{"formula": "MgNiO2", "sg": "P-3m1, #164", "xc": "PBE", "remark": "doubtful", "formation energy [eV per atom]": -1.62}
{"formula": "LiNbS2", "sg": "P3m1, #156", "xc": "SevenNet-0 (machine-learned potential)", "formation energy [eV per atom]": -1.15}
{"formula": "Hg6SSe2Te3", "sg": "P3m1, #156", "xc": "optB88-vdW", "formation energy [eV per atom]": -0.14}
{"formula": "C5Cr2Hf2Nb", "sg": "R3m, #160", "case": "spins ferromagnetic", "xc": "PBEsol", "remark": "doubtful: it includes the strain energy of another functional's geometry", "formation energy [eV per atom]": -0.46}
{"formula": "SrCd2S3", "sg": "Cmmm", "xc": "PBE", "remark": "doubtful: it includes the strain energy of another functional's geometry", "formation energy [eV per atom]": -0.82}
{"formula": "NbO4W", "sg": "Pmn2_1, #31", "xc": "PBEsol", "remark": "doubtful: it includes the strain energy of another functional's geometry", "formation energy [eV per atom]": -2.25}
{"formula": "PbTe3Zr", "sg": "P6_3/mmc, #194", "xc": "PBEsol", "remark": "doubtful: it includes the strain energy of another functional's geometry", "formation energy [eV per atom]": -0.39}
{"formula": "CuMgO4Zn2", "sg": "P-42m, #111", "xc": "PBE", "formation energy [eV per atom]": -1.40}
{"formula": "ScCd2VO6", "sg": "P4/mmm", "xc": "PBEsol", "formation energy [eV per atom]": -1.87}
{"formula": "Rh3Co2Al5", "sg": "C2/m", "xc": "PBEsol", "remark": "doubtful: it includes the strain energy of another functional's geometry", "formation energy [eV per atom]": -0.86}
{"formula": "Ir4TiZr", "sg": "F-43m, #216", "xc": "PBE", "formation energy [eV per atom]": -0.54}
{"formula": "GeNi2PtSi4", "sg": "P2/m, #10", "xc": "LDA", "formation energy [eV per atom]": -0.33}
{"formula": "FeInLi2O4", "sg": "F222, #22", "xc": "PBE", "formation energy [eV per atom]": -1.62}
{"formula": "HgS6Zn5", "sg": "P3m1, #156", "xc": "PBE", "remark": "doubtful: it includes the strain energy of another functional's geometry", "formation energy [eV per atom]": -0.70}
{"formula": "Mo4N3", "sg": "I4/mmm, #139", "xc": "MACE-MPA-0 (machine-learned potential)", "formation energy [eV per atom]": -0.25}
{"formula": "SnS", "sg": "Pnma", "xc": "PET-MAD-S 1.6 (machine-learned potential)", "formation energy [eV per atom]": -0.51, "measured": "formation enthalpy = -100 kJ/mol (298 K)"}
{"formula": "quartz-type BO4P", "sg": "P3_121, #152", "xc": "MACE-MPA-0 (machine-learned potential)", "formation energy [eV per atom]": -2.45}
{"formula": "PbCaSn2O6", "sg": "P4/mmm", "xc": "LDA", "formation energy [eV per atom]": -2.03}
{"formula": "O3PbSr", "sg": "Pm-3m, #221", "xc": "PBEsol", "formation energy [eV per atom]": -1.68, "measured": "O3PbSr (Pnma): formation enthalpy = -949.4 kJ/mol (powder, 298.15 K, isoperibol solution calorimetry in 6M HCl)"}
{"formula": "SSe3Ta2", "case": "2D sheet", "xc": "MACE-MPA-0 (machine-learned potential)", "formation energy [eV per atom]": -0.89}
{"formula": "Cd2Te3Zn", "sg": "Cc, #9", "xc": "PBE+D3", "remark": "doubtful: it includes the strain energy of another functional's geometry", "formation energy [eV per atom]": -0.42}
{"formula": "Cd4Se7Zn3", "sg": "Imm2, #44", "xc": "PET-OMAD-S+D3(BJ) (machine-learned potential)", "formation energy [eV per atom]": -0.52}
{"formula": "Cu2Th", "sg": "P6/mmm, #191", "xc": "LDA", "formation energy [eV per atom]": -0.17}
{"formula": "O5SnTe", "sg": "Amm2, #38", "xc": "PBEsol", "formation energy [eV per atom]": -1.08}